Computed values

[HSE06] CoMoIrRh (Pmmm): atomic volume = 13.1 Å^3/atom
[PBEsol] L12 Ni3Fe (Pm-3m): atomic volume = 10.6 Å^3/atom [measured: volume = 11.14 Å³/atom (diffraction)]
[PET-OMat-S (machine-learned potential)] CuAu2Y3Mg3 (P-62m), +2.4% biaxial strain in the (11-20) plane: atomic volume = 22.9 Å^3/atom
[rev-vdW-DF2] Mo2W2S5Te3 (P3m1), -0.8% uniaxial strain along [11-20]: atomic volume = 20.3 Å^3/atom
[r2SCAN] NaAs3O4I2 (Amm2), at 2 GPa: atomic volume = 17.1 Å^3/atom
[rigid-ion Morse (force field)] tetragonal SrZrO3 (I4/mcm), at 12 GPa: atomic volume = 13.3 Å^3/atom [measured: SrZrO3 (Pnma) at ambient pressure: volume = 13.79 Å³/atom (diffraction)]
[PBEsol] In3AsSb2 (P-3m1), -1.6% uniaxial strain along [0001]: atomic volume = 25.7 Å^3/atom
[PET-OMAD-S (machine-learned potential)] Cs2SiH6 (Fm-3m), +2% uniaxial strain along [001]: atomic volume = 16.4 Å^3/atom
[PBEsol] AlScBr6 (Fm-3m): atomic volume = 33.2 Å^3/atom
[HSE12s] SnAuSc (P-62m): atomic volume = 21.1 Å^3/atom [measured: SnAuSc (F-43m): volume = 22.04 Å³/atom (diffraction)]
[SevenNet-l3i5 (machine-learned potential)] MnAl2TiO6 (R3) (remark: not the ground state): atomic volume = 9.8 Å^3/atom
[r2SCAN] K4CuCl5 (R3m): atomic volume = 36.2 Å^3/atom